Simulation summary

PBE+D3(BJ) gives a sheet of Fe2STe in P21/m (layer count 1) (remark: doubtful) a magnetic moment of 0.25 Bohr magnetons per atom. PBE+D3(BJ) predicts that In2SeS in C2/m has a calculated smallest direct gap of 0.770 eV. SCAN predicts that Ag replacing Sr (Ag_Sr) in cubic strontium difluoride in Fm-3m (1/8 substitution) (remark: doubtful: it includes the strain energy of another functional's geometry) has a ΔE_sub of 9.44 eV. PBE0@PBE gives a (110) film of MgZnO2 (~8 Å slab cut parallel to {100} of the cubic parent structure, with Ge occupying the outermost Zn sites) a calculated electronic band gap of 3.68 eV. DFT (PBEsol) predicts that CaTiN2 in I-42d has a highest phonon frequency at q = 0 for the cell used in the calculation of 797.4 1/cm. DFT (PBEsol) predicts that a neutral B vacancy (V_B) in AlB2-type titanium diboride in P6/mmm (in the boron-rich limit, using a cell of 24 atoms) has a formation energy E_f of 3.72 eV. r2SCAN meta-GGA gives a (111)-oriented YSn3 surface in Pm-3m (film 8.0 angstroms in thickness) an E_vac − EF of 3.95 eV. DFT (PBEsol) predicts that the (0001) surface of gray antimony (Sb) (film 7.4 angstroms in thickness) has a mean distance to the closest neighbouring atom of 2.922 angstrom, a distance between the top and bottom atomic planes of the slab of 5.222 angstrom and a shortest interatomic distance d_min of 2.922 angstrom. PET-MAD-S 1.6 (machine-learned potential) gives a (001)-oriented bismuth disulfide surface in C2/m (film 13.2 angstroms in thickness) a surface energy γ of 0.16 J/m2. RPBE predicts that the (100) surface of In5P4As in Imm2 (8.5 Å film) (remark: doubtful: it includes the strain energy of another functional's geometry) has a surface energy γ of 0.48 J/m2. PBE+D3(BJ) predicts that a neutral Ta vacancy in TaMoS3Te in P3m1 (24-atom cell, from the pure elements) has a formation energy E_f of 5.66 eV. r2SCAN meta-GGA predicts that WNiSi in Amm2 has a D(E) averaged from about 0.4 eV below to about 0.4 eV above EF of 0.559 states/eV per atom. PET-OMat-S (machine-learned potential) predicts that a (11-20)-oriented gamma-molybdenum monocarbide surface (film 5.8 angstroms in thickness) has a surface energy γ of 3.39 J/m2. EAM (force field) gives alpha-elemental iron an average volume per atom of 11.8 Å³/atom. Experimentally, it has a volume of 11.64 Å³/atom (10 K, diffraction). DFT (PBE) predicts that a neutral Ge vacancy in Si2CGe in P-4m2 (32-atom cell, from the pure elements) (remark: doubtful) has a formation energy E_f of -1.61 eV. revPBE+D3(BJ) predicts that AgCuI2 in P21/m has a calculated electronic band gap of 1.20 eV. revPBE+D3 predicts that a (10-10)-oriented hexagonal zinc monosulfide surface (film 6.5 angstroms in thickness) has a surface energy γ of 0.73 J/m2. rev-vdW-DF2 gives Fe replacing Mo (Fe_Mo) (next to 6 Te) in Mo2SeTe3 in P3m1 (-2.25% biaxial strain in the (0001) plane, 1/8 doping) a largest atomic spin magnetic moment of 1.809 Bohr magnetons. HSE06 hybrid DFT predicts that the (010) surface of SnGe2Te3 in Cm (4.3 Å film) has a VBM depth below vacuum of 4.96 eV. PET-OMat-S+D3(BJ) (machine-learned potential) predicts that Ga2SbBi in I-42d has an average volume per atom of 30.5 Å³/atom. rev-vdW-DF2 gives a neutral Te self-interstitial (Te_i) in WMo3Se2Te6 in Pmm2 (24-site supercell) a maximum host-atom displacement Δr_max of 2.838 angstrom. SevenNet-0 (machine-learned potential) predicts that Ca4BiSbO in Cmcm has an average volume per atom of 26.6 Å³/atom. DFT (PBE) gives a neutral Au vacancy (V_Au) in PdAu in R-3m (32-site supercell) a D(E) averaged from about 0.4 eV below to about 0.4 eV above EF of 0.733 states/eV per atom. r2SCAN meta-GGA predicts that Ga2AlSbAs2 in Cm has a conduction-band effective mass of 0.09 m0. DFT (PBE) predicts that Al replacing Si (Al_Si) (next to 3 C) in GeSi3C3Sn in P3m1 (1/12 substitution) (remark: doubtful) has a D(E) averaged from about 0.4 eV below to about 0.4 eV above EF of 0.100 states/eV per atom. DFT (PBE) gives a (010)-oriented MnFe2Co surface in Imm2 (film 8.1 angstroms in thickness) a mean distance to the closest neighbouring atom of 2.406 angstrom, a distance between the top and bottom atomic planes of the slab of 6.202 angstrom and a shortest interatomic distance d_min of 2.372 angstrom. DFT (PBE) gives A15 Mo3Ga in Pm-3n a D(E) averaged from about 0.4 eV below to about 0.4 eV above EF of 0.446 states/eV per atom. GFN1-xTB (tight binding) gives the neutral vacancy (V_Ge) in hexagonal-diamond germanium in P63/mmc (supercell size: 36 atoms, reference: pure elements) a formation energy E_f of 0.77 eV. In the lab, Ge (Fd-3m) shows a vacancy formation energy of 192.9 kJ/mol, or 1.999 eV. MACE-MPA-0 (machine-learned potential) predicts that PrTiO3 in R-3c has an E_form of -3.29 eV per atom. r²SCAN+SOC predicts that MoWGe2Si2 in I41md (remark: doubtful: it includes the strain energy of another functional's geometry) has an E_form of -0.15 eV per atom. PBE+D3(BJ)+SOC predicts that a (111)-oriented antifluorite dilithium telluride surface (film 3.7 angstroms in thickness) has a VBM depth below vacuum of 4.41 eV. DFT (PBEsol) gives Ta replacing W (Ta_W) in NbW2CN2 in P-6m2 (-2.4% biaxial strain in the (0001) plane (indexed on the ordered cell), 1 in 8) a unit-cell parameter a of 2.829 angstrom, a lattice parameter c of 8.618 angstrom, a doped-site bond distance d_avg, averaged over the 6 nearest neighbours of 2.180 angstrom and a relative change in mean atomic volume of 0.007 %.